Computed values

According to hybrid DFT (HSE06), InSbO4·H2O (space group P-1) has a calculated smallest valence-to-conduction band separation at the same k-point of 3.32 eV.
According to DFT (r2SCAN), the (221) surface of GdGaSn2 (space group P4/mmm) has a WF of 3.83 eV.
At the derived from the RPA on the spins' coupling (on r2SCAN+U's orbitals) level, MnC6O2N6H8 (space group C2/m) (remark: too small to rank the orders) shows a RPA stabilisation of the most favourable antiparallel state with respect to the ferromagnet of -0.4 meV per magnetic atom.
At the DFT (r2SCAN) level, Ba3AlP3 (space group Cmce) shows a shear modulus μ of 20 GPa and an E of 53 GPa.
According to DFT (r2SCAN), MgCl6 (space group P-1) has a bulk elastic modulus of 13 GPa.
At the DFT (r2SCAN) level, the (021) surface of Ni5Ge (space group Cmme) shows a specific surface energy of 2.19 J m⁻².
According to r2SCAN+rVV10, Ag2Al2SeS3 (space group C2) has a ΔE_f of -0.85 eV per atom.
According to r2SCAN+U, VO (space group Pmmn) has a volume per atom of 10.0 A^3/atom. Measurements on VO (Fm-3m) find a volume of 8.74 Å³/atom (diffraction).
According to the RPA on formation and cohesion (on r2SCAN's orbitals), HfNb5C6 (space group C2/m) has a RPA cohesive energy of 7.72 eV per atom and an ACFDT-RPA formation energy of -0.74 eV per atom.
At the diffusion Monte Carlo on cohesion (with LDA's fixed nodes) level, Mg2Al2S5 (space group P-3m1) shows a DMC cohesive energy of 4.26 eV per atom.
According to hybrid DFT (HSE06), Ag2ZrTeO6 (space group R-3) has a HSE06 Young's modulus of 208 GPa, a shear modulus μ of 80 GPa, a K_0 of 174 GPa, a smallest directional shear modulus of 63.9 GPa and a theoretical lower limit of the thermal conductivity of 1.351 W/m·K.
At the DFT (r2SCAN) level, Ba5Y8Mn4O21 (space group I4/m) shows a D_calc of 5.89 g/cc, a formation energy with respect to competing phases of 9 meV/atom and a cohesive energy of the solid of 6.25 eV per atom.
According to DFT (r2SCAN), CaBe2P2 (space group P-3m1) has a D_calc of 2.49 g/cc, a formation energy with respect to competing phases of -120 meV/atom and a cohesive energy of the solid of 4.15 eV per atom.
According to DFT (r2SCAN), Ca4Mg3H14(11-22) surface (space group P-62m) has a specific surface energy of 0.69 J m⁻².
According to DFT (r2SCAN), the (101) surface of Mn3Al2B2 (space group Cmmm) has a specific surface energy of 1.85 J m⁻².
According to DFT (r2SCAN), KBaBiO4 (space group P4/nmm) has a shear modulus μ of 38 GPa and an E of 96 GPa.
According to DFT (r2SCAN), Ta2WRu(331) surface (space group Fm-3m) has a specific surface energy of 3.35 J m⁻².
According to DFT (r2SCAN), Sr2ScTaO6 (space group P2_1/c) has a D_calc of 6.30 g/cc, a formation energy with respect to competing phases of -76 meV/atom and a cohesive energy of the solid of 6.76 eV per atom.
At the DFT (r2SCAN) level, MoCoAs (space group Pnma) shows a net spin moment of 0.02 Bohr magnetons per atom.
According to r2SCAN+U, BaNd2NiO5 (space group Immm) has a ΔE_f of -3.00 eV per atom.
At the the RPA on the bulk modulus (on r2SCAN's orbitals) level, Li4MgGe (space group P6/mmm) shows a RPA bulk modulus of 33.8 GPa.
At the DFT (r2SCAN) level, CsLaCdTe3 (space group Cmcm) shows a net spin moment of 0.00 Bohr magnetons per atom.
According to DFT (r2SCAN), Si7C (space group P-43m) has a D_calc of 2.50 g/cc, a formation energy with respect to competing phases of 261 meV/atom, a cohesive energy of the solid of 4.85 eV per atom and a N(E_F) of 0.02 per eV per atom.
According to r2SCAN+rVV10, ordered Ge0.75Si0.25Te(100) surface (space group Pm-3m) has a specific surface energy of 0.35 J m⁻².